Computed values

Q: What does PBE0@PBE give for Ga2AlN3 (space group P3m1, #156)?
A: The calculated minimum direct energy gap is 4.292 eV.
As measured, Ga2AlN3 (alloy, P63mc) has a band gap of 4.09 eV (film, photoluminescence peak).

Q: What does MACE-MPA-0 (machine-learned potential) give for W2MoO9 (space group Cmmm, #65) (+1.5% [001] uniaxial strain)?
A: The average volume per atom is 15.8 Å³ per atom.

Q: What does PBE+D3(BJ) give for Sn3ZnO4 (space group Pmm2, #25) (-0.75% equibiaxial strain in (001))?
A: The low-frequency dielectric constant is 16.2.

Q: What does revPBE+D3(BJ) give for beta-InSe (space group P63/mmc)?
A: The lowest optical phonon frequency at Γ (imaginary shown as negative) is 16.76 cm⁻¹.

Q: What does MACE-MPA-0 (machine-learned potential) give for MnCrAl2 (space group Fm-3m)?
A: The bulk modulus B0 is 96 GPa.

Q: What does PW91 give for HfCo2PdSi4 (space group Pm, #6) (-0.75% equibiaxial strain in (010))?
A: The density of states N(E) averaged over approximately EF ± 0.2 eV is 0.463 states/eV per atom.

Task: estimate the PBEsol result for a two-dimensional (2D) nanosheet of InS (using the InSe cell parameters).
Answer: CBM depth below vacuum 4.92 eV

Task: estimate the revPBE result for BaSrTi2O6 (space group P4/mmm, #123) (+1.2% equibiaxial strain in (100)).
Answer: calculated Eg 1.67 eV
Experimentally, BaSrTi2O6 (alloy, Pm-3m) has a band gap of 3.46 eV (film, optical absorption edge).

Q: What does SevenNet-l3i5+D3(BJ) (machine-learned potential) give for PbTiBr6 (space group P312, #149)?
A: The formation energy per atom is -1.27 eV atom⁻¹.

Q: What does PBE+D3 give for NaNO2 (space group Imm2) (+1% uniaxial strain along [010])?
A: The calculated minimum direct energy gap is 2.602 eV.
In the lab, unstrained NaNO2 (Imm2) shows an optical gap of 3.14 eV (293 K).

Task: estimate the PBE result for YScInN3 (space group P3m1, #156) (sheared by +2.4% between the [11-20] and [0001] axes) (remark: doubtful).
Answer: direction-averaged hole mass mh (harmonic mean) 0.524 m_0

Task: estimate the PBE result for KW3O9 (space group P6mm) (+0.8% uniaxial strain along [0001]).
Answer: a 7.460 angstrom, c lattice constant 3.879 angstrom, ρ_calc 6.526 g/cm^3, mean NN distance 2.036 angstrom, smallest first-neighbour distance of tungsten 1.931 angstrom and longest W–X distance (X = first-shell neighbor) 1.941 angstrom

Q: What does PBE give for SnSi3C2Ge2 (space group Cm) (-1% uniaxial strain along [100])?
A: The longest Si–X distance (X = first-shell neighbor) is 2.080 angstrom and the average lateral strain is 0.177 %.

Q: What does LDA give for CeRu4P12 (space group Im-3) (at 8 GPa)?
A: The lowest optical phonon frequency at Γ (imaginary shown as negative) is 97.29 cm⁻¹.

Q: What does HSE06 give for In2AlAsSb2 (space group P3m1, #156) (+3% equibiaxial strain in (0001))?
A: The calculated minimum direct energy gap is 0.208 eV.

Task: estimate the PBE result for MgLaScO4 (space group I4mm, #107) (using the MgLaLuO4 cell parameters).
Answer: direction-averaged hole mass mh (harmonic mean) 2.363 m_0

Q: What does PBEsol give for NiAs (space group P6_3/mmc, #194) (hexagonal wurtzite as starting point)?
A: The total energy with respect to the Cmc21 structure is 314.9 meV per atom.

Q: What does MACE-MPA-0 (machine-learned potential) give for EuCaMn4P4 (space group P2/m, #10) (-0.8% equibiaxial strain in (001))?
A: The strain energy per atom is 1.055 meV per atom and the average in-plane normal stress (+ tensile, − compressive) is -1.250 GPa.

Task: estimate the PBE result for SnSi5C6 (space group P3m1, #156).
Answer: ρ_calc 3.998 g/cm^3, mean NN distance 1.910 angstrom, a 3.182 angstrom, c lattice constant 15.69 angstrom and average Sn-site bond length (4 nearest neighbors) 2.098 angstrom

Task: estimate the AM05 result for Ba2ZrTiO6 (space group Fm-3m, #225) (-1% [110] uniaxial strain).
Answer: average electron effective mass 0.56 m_0

Task: estimate the PBE result for ZnSiO3 (space group R32) (+2% biaxial strain in the (0001) plane).
Answer: lattice strain Δd/d0 of the (0001) planes -0.910 %

Task: estimate the LDA result for Sr2HfTiO6 (space group Amm2, #38) (-0.75% equibiaxial strain in (001)) (remark: doubtful).
Answer: direction-averaged hole mass mh (harmonic mean) 1.336 m_0

Q: What does r2SCAN give for RbFeTe2 (space group C2/c, #15) (under biaxial strain of +1.5% in the (100) plane, other dimensions fixed)?
A: The maximum site-projected spin moment is 3.343 μB.

Q: What does PBE give for MoAlN (space group P4/nmm, #129) (using the NbAlN cell parameters)?
A: The density of states N(E) averaged over approximately EF ± 0.2 eV is 0.550 states/eV per atom.

Q: What does GW (G0W0 from PBE) give for B3NP2 (space group Imm2, #44) (+3% equibiaxial strain in (100))?
A: The calculated Eg is 1.37 eV.

Q: What does PET-MAD-S 1.6 (machine-learned potential) give for γ-MoC (space group P-6m2)?
A: The average volume per atom is 10.4 Å³ per atom.

Task: estimate the PBEsol result for B2 PdCu (space group Pm-3m, #221).
Answer: average volume per atom 13.0 Å³ per atom
Experiment gives it a volume of 13.34 Å³/atom (diffraction).

Task: estimate the r2SCAN+D3(BJ) result for W2V2S5Te3 (space group Cm, #8).
Answer: smallest first-neighbour distance of tellurium 2.692 angstrom and longest Te–X distance (X = first-shell neighbor) 2.737 angstrom

Q: What does PBEsol give for Ga2AlAs3 (space group P3m1, #156)?
A: The direction-averaged hole mass mh (harmonic mean) is 0.112 m_0, the Hill shear modulus is 41.91 GPa, the Young's modulus (Voigt–Reuss–Hill average) is 104.9 GPa, the C11 is 134.1 GPa and the C12 is 42.88 GPa.

Task: estimate the PBE result for CdHfSi2O7 (space group C2, #5) (-2.4% equibiaxial strain in (100)).
Answer: calculated minimum direct energy gap 4.000 eV

Q: What does HSE06@PBE give for TeO2 (space group P4_32_12, #96)?
A: The calculated Eg is 3.99 eV.
Measurements on it find an optical gap of 3.75 eV (α).

Q: What does vdW-DF-C09 give for Ti3HfCN3 (space group Amm2, #38) (+2.25% equibiaxial strain in (100))?
A: The average volume per atom is 10.5 Å³ per atom.